Simulation summary

Q: What does GLLB-SC give for Pb3Zn3TeS2Se3 (space group P31m, trigonal) (on the lattice of Hg3Zn3TeS2Se3)?
A: The theoretical E_g^dir is 1.353 eV.

Q: What does MACE-MPA-0+D3(BJ) (machine-learned potential) give for lanthanum lutetium oxide (space group P3m1, trigonal)?
A: The elastic stiffness coefficient c11 is 181.8 GPa, the elastic stiffness coefficient c12 is 159.7 GPa, the elastic stiffness coefficient c13 is 85.82 GPa, the elastic stiffness coefficient c33 is 169.9 GPa and the elastic stiffness coefficient c44 is 60.08 GPa.

Task: estimate the PBE+U result for AgInV2O6 (space group P4/mmm, tetragonal) (remark: doubtful).
Answer: net magnetization 0.2 μ_B/atom

Task: estimate the SevenNet-l3i5 (machine-learned potential) result for Pb2ZrNbO6 (space group P4/mmm, tetragonal).
Answer: lowest Γ-point phonon frequency excluding acoustic modes (imaginary reported as negative) -116.0 1/cm

Q: What does GGA-PBEsol give for Nb2O5 (space group Pbam)?
A: The atomic volume is 17 Å³ per atom.
In the lab, Nb2O5 (C2/c) shows a volume of 11.91 Å³/atom (diffraction).

Q: What does GGA-PBE give for HfPt2CoSi4 (space group Pm, monoclinic)?
A: The theoretical electronic band gap is 0.0 eV.

Q: What does r2SCAN meta-GGA give for MgZnO2 (space group C2/m, monoclinic) (+2% uniaxial strain along [010])?
A: The atomic volume is 10 Å³ per atom.

Task: estimate the PBE+D3(BJ) result for CuScI3Br (space group Cm, monoclinic).
Answer: heat of formation -1.2 eV/atom